Compound  Symmetry  System  observed  Method  Remark  Result
Sn2Ge5Si  R3m  -3% biaxial strain in the (0001) plane, other dimensions held  -  PBEsol  -  D(E) averaged from about 0.2 eV below to about 0.2 eV above E_F 0.200 states/eV per atom
Ni2MnIn  Fm-3m  -  ordered moment 3.7 μB (for Mn, 15 K, XMCD)  optB86b-vdW  -  D(E) averaged from about 0.2 eV below to about 0.2 eV above E_F 0.690 states/eV per atom; average band velocity magnitude at E_F 4.626 10⁵ m/s; degree of spin polarisation around E_F -33.81 %; maximum atom-resolved spin moment 3.512 Bohr magnetons
trigonal Ru2Ni  P-3m1  -  -  WC  -  D(E) averaged from about 0.2 eV below to about 0.2 eV above E_F 1.387 states/eV per atom; average band velocity magnitude at E_F 3.650 10⁵ m/s
La2AgZnSb4  P-4m2  -3% biaxial strain in the (001) plane, other dimensions held  -  r2SCAN  -  D(E) averaged from about 0.2 eV below to about 0.2 eV above E_F 0.190 states/eV per atom; strain-induced change in total energy 25.49 meV/atom; mean in-plane stress (negative in compression) -5.459 GPa
RuNiCuAl  P4mm  -  -  PBE  -  D(E) averaged from about 0.2 eV below to about 0.2 eV above E_F 0.975 states/eV per atom; average band velocity magnitude at E_F 2.618 10⁵ m/s
fluorite-type PtAl2  -  -  -  PBEsol  -  D(E) averaged from about 0.2 eV below to about 0.2 eV above E_F 0.391 states/eV per atom; average band velocity magnitude at E_F 9.925 10⁵ m/s; G_VRH 41.80 GPa; modulus of elasticity (Hill average) 114.0 GPa; elastic constant C11 186.9 GPa; elastic constant C12 116.1 GPa
tetragonal W5Co3Pt2  P4/mmm  +4.5% shear, axes [001] and [100]  -  LDA  -  D(E) averaged from about 0.2 eV below to about 0.2 eV above E_F 0.632 states/eV per atom; strain-induced change in total energy 17.70 meV/atom; shear stress 9.266 GPa
BiTaTe2Se2  -  free-standing 2D crystal  -  LDA  doubtful  D(E) averaged from about 0.2 eV below to about 0.2 eV above E_F 0.294 states/eV per atom
monoclinic PtCu3  C2/m  -  -  r2SCAN  -  D(E) averaged from about 0.2 eV below to about 0.2 eV above E_F 0.337 states/eV per atom; average band velocity magnitude at E_F 7.187 10⁵ m/s
A15 Nb3Pt  Pm-3n  +3% biaxial strain in the (111) plane  -  PBEsol  -  D(E) averaged from about 0.2 eV below to about 0.2 eV above E_F 1.195 states/eV per atom; strain-induced change in total energy 25.91 meV/atom; mean in-plane stress (negative in compression) 8.121 GPa
tetragonal LiCu4PAs2  P4/mmm  external pressure of 16 GPa  -  PBE  -  D(E) averaged from about 0.2 eV below to about 0.2 eV above E_F 0.289 states/eV per atom
epsilon-Ti2N  P42/mnm  -  -  PBEsol  -  D(E) averaged from about 0.2 eV below to about 0.2 eV above E_F 0.476 states/eV per atom
Ir2Pd2AlAs  P4mm  -  -  LAK  -  D(E) averaged from about 0.2 eV below to about 0.2 eV above E_F 0.471 states/eV per atom
monoclinic IrPt2NiSi4  Pm  external pressure of 16 GPa  -  PBEsol  -  D(E) averaged from about 0.2 eV below to about 0.2 eV above E_F 0.240 states/eV per atom
tetragonal TiTaC2  P4/mmm  -  -  revPBE  -  D(E) averaged from about 0.2 eV below to about 0.2 eV above E_F 0.304 states/eV per atom; average band velocity magnitude at E_F 6.863 10⁵ m/s
TiMoTe4  -  sheet, +2% uniaxial strain along a shortest lattice vector  -  PBEsol  -  D(E) averaged from about 0.2 eV below to about 0.2 eV above E_F 0.728 states/eV per atom; strain-induced change in total energy 2.378 meV/atom; uniaxial stress (tension positive) 1.098 N/m
trigonal Au3AgIn  P3m1  -  -  PBE  -  D(E) averaged from about 0.2 eV below to about 0.2 eV above E_F 0.320 states/eV per atom
SnPbSi  Cm  on the lattice of SnGeSi  -  PBEsol  doubtful  D(E) averaged from about 0.2 eV below to about 0.2 eV above E_F 0.086 states/eV per atom
tetragonal BaCoPtAs2  I-4m2  -  -  PBEsol  not the ground state  D(E) averaged from about 0.2 eV below to about 0.2 eV above E_F 0.709 states/eV per atom; degree of spin polarisation around E_F 8.19 %; maximum atom-resolved spin moment 0.969 Bohr magnetons
orthorhombic Hf2TaC3  Immm  -  -  LAK  -  D(E) averaged from about 0.2 eV below to about 0.2 eV above E_F 0.191 states/eV per atom
PbHgS2  Amm2  -  -  vdW-DF-cx  -  D(E) averaged from about 0.2 eV below to about 0.2 eV above E_F 0.340 states/eV per atom; average band velocity magnitude at E_F 3.716 10⁵ m/s
La2RuAlO6  P4/mmm  -  -  PBE  -  D(E) averaged from about 0.2 eV below to about 0.2 eV above E_F 0.362 states/eV per atom
In4N2PSb  Cm  +1% biaxial strain in the (001) plane  -  LDA  -  D(E) averaged from about 0.2 eV below to about 0.2 eV above E_F 0.219 states/eV per atom; strain-induced change in total energy 1.125 meV/atom; mean in-plane stress (negative in compression) 0.899 GPa
orthorhombic Cr3Ge  Cmmm  -  -  r2SCAN  -  D(E) averaged from about 0.2 eV below to about 0.2 eV above E_F 0.781 states/eV per atom; average band velocity magnitude at E_F 3.415 10⁵ m/s